trigonal In3AsSb2 (No. 164) was studied in HSE06, where its calculated band gap equals 0.0 eV. CaTiO3 (Imma) was studied in r²SCAN50+SOC, where its calculated band gap equals 7.2 eV. In experiments on CaTiO3 (Pnma), the band gap is 3.2 eV (powder, 295 K, UV-vis absorption). Within r²SCAN+D4, monoclinic Cs2LaBiTe4 (No. 10) is found to have a calculated band gap of 1.8 eV. Within HISS, rocksalt titanium monocarbide (No. 225) (uniaxial [111] strain of +2%) is found to have a calculated band gap of 0.0 eV. orthorhombic LaCuPt2Zn2 (No. 66) was studied in LDA, where its calculated band gap equals 0.0 eV. Within HSE06+D3, trigonal Sr2CdCl6 (No. 162) (under 1.5 GPa) is found to have a calculated band gap of 5.3 eV. Within HSE06, La2Ni2Zn (C2/m) is found to have a calculated band gap of 0.0 eV. Within HSEsol, hexagonal zinc(II) selenide (No. 181) is found to have a calculated band gap of 1.7 eV. Experiment gives ZnSe (F-43m) a band gap of 2.7 eV (bulk). Within HSE06, tetragonal ZrSc7Sn4 (No. 121) is found to have a calculated band gap of 0.0 eV. Within r²SCAN50, trigonal ordered In0.25Al0.75P0.75As0.25 (No. 156) is found to have a calculated band gap of 4.3 eV. Within HISS, AlInGa2P3As (Cm) is found to have a calculated band gap of 2.4 eV. Within r2SCAN, m-lanthanum niobate is found to have a calculated band gap of 4.3 eV. Experimentally, it has a band gap of 4.35 eV (monoclinic fergusonite, powder, UV-vis diffuse reflectance). tetragonal B2PAs (No. 122) (uniaxial [110] strain of -3%) was studied in HSE06, where its calculated band gap equals 1.6 eV. trigonal Ta2W2MoN5 (No. 156) (uniaxial [0001] strain of +0.8%) was studied in LDA, where its calculated band gap equals 0.0 eV. zincblende magnesium sulphide was studied in DD-r²SCANH, where its calculated band gap equals 5.6 eV. hexagonal Hf4ZnC2P (No. 187) was studied in PBEsol, where its calculated band gap equals 0.0 eV. Within HSE06, BaLaPd2Sb2 (P-3m1) is found to have a calculated band gap of 0.0 eV. Within PBEsol+SOC, CoFeB2 (Amm2) is found to have a calculated band gap of 0.0 eV. Within HSE06, trigonal SrBi2O6 (No. 162) is found to have a calculated band gap of 2.8 eV. Experiment gives SrBi2O6 (P-31m) an optical gap of 1.93 eV (diffuse reflectance). ZrSiO4 (I-4m2) was studied in DD-RSH-CAM, where its calculated band gap equals 6.5 eV. Experiment gives ZrSiO4 (I41/amd) a band gap of 7.1 eV (estimate from synchrotron-excited luminescence spectra). Within r2SCAN, cubic Al3Au4Sn (No. 229) is found to have a calculated band gap of 0.0 eV. Within DD-RSH-CAM, AgBi3O6 (P2/m) is found to have a calculated band gap of 2.0 eV. Within sX-LDA, monoclinic ordered Cd0.25Zn0.5Hg0.25Se0.25Te0.75 (No. 8) ((001) biaxial strain, ε∥ = +2%, ε⊥ = 0) is found to have a calculated band gap of 0.8 eV. Within HISS, hexagonal RuRh3 (No. 187) is found to have a calculated band gap of 0.0 eV. Within HSE06, Ti4MoWC4 (Pm) (-1.5% biaxial strain in the (001) plane) is found to have a calculated band gap of 0.0 eV. Within HSE06, rhombohedral Cd2Ni3Si (No. 166) is found to have a calculated band gap of 0.0 eV. Within PBEsol+DMFT, tetragonal CoCu5 (No. 123) is found to have a calculated band gap of 0.0 eV. Within CAM-B3LYP, hexagonal YHBr2 (No. 194) is found to have a calculated band gap of 7.5 eV. LiNbO3-type zinc metastannate (No. 161) was studied in B1WC, where its calculated band gap equals 2.9 eV. Experiment gives it a band gap of 3.4 eV. monoclinic InB3N4 (No. 8) ((001) in-plane biaxial strain of +1%) was studied in r2SCAN, where its calculated band gap equals 1.1 eV. post-perovskite calcium tin oxide (uniaxial [100] strain of +2%) was studied in HSE06, where its calculated band gap equals 4.1 eV. Measurements on unstrained CaSnO3 (Pnma) find an optical gap of 4.44 eV (at an unstated temperature). Within SCAN, trigonal ordered HfTa1.5Nb0.5C3 (No. 164) is found to have a calculated band gap of 0.0 eV.